r2SCAN gives Li2TiTeO6 (R3) a heat of formation of -2.25 eV atom⁻¹.

As measured, WO3 (P6/mmm) has a volume of 14.99 Å³/atom (diffraction). PBEsol gives hexagonal WO3 (P6/mmm) an average volume per atom of 15.1 Å^3/atom.

HSE06@PBE predicts that Sn3SeO6 (P-1) (+1.6% biaxial strain in the (001) plane) has a calculated VBM–CBM gap of 2.72 eV.

r2SCAN predicts that In4GaAlP6 (Cm) (-1.5% uniaxial strain along [100]) has a hole effective mass (harmonic mean over directions) of 0.228 m_0.

MACE-MPA-0 (machine-learned potential) predicts that BaSrHf2O6 (Amm2) (remark: without LO-TO splitting) has an ω_max(Γ) of 705 cm⁻¹.

LDA predicts that Sn4C3Ge (P3m1) (at 4 GPa) has an average volume per atom of 17.7 Å^3/atom.

optB88-vdW predicts that CaTi2GeO6 (Fm-3m) has an effective mass of electrons of 0.57 m_0.

PBEsol predicts that cubic Li3Bi (Fm-3m) (+1.2% biaxial strain in the (001) plane) has an effective mass of electrons of 0.36 m_0.

WC predicts that Tl3AsSe3 (R3m) (-1% biaxial strain in the (10-10) plane) has a hole effective mass (harmonic mean over directions) of 0.481 m_0, a strain energy per atom of 0.651 meV/atom and an average in-plane stress (σxx + σyy)/2 (tensile > 0) of -0.382 GPa.

PET-OMat-S (machine-learned potential) gives CsKCr4As4 (C2/m) a heat of formation of -0.18 eV atom⁻¹.

LDA gives SnGeO2 (P4/nmm) (+3% biaxial strain in the (001) plane) a strain energy per atom of 18.00 meV/atom and an average in-plane stress (σxx + σyy)/2 (tensile > 0) of 6.078 GPa.

As measured, LiInO2 (tetragonal, I41/amd) has a band gap of 4.0 eV (powder, UV-vis diffuse reflectance). TPSS predicts that LiInO2 (lithium indium oxide) (P4/mmm) (started as P4/mmm) has a calculated VBM–CBM gap of 0.00 eV.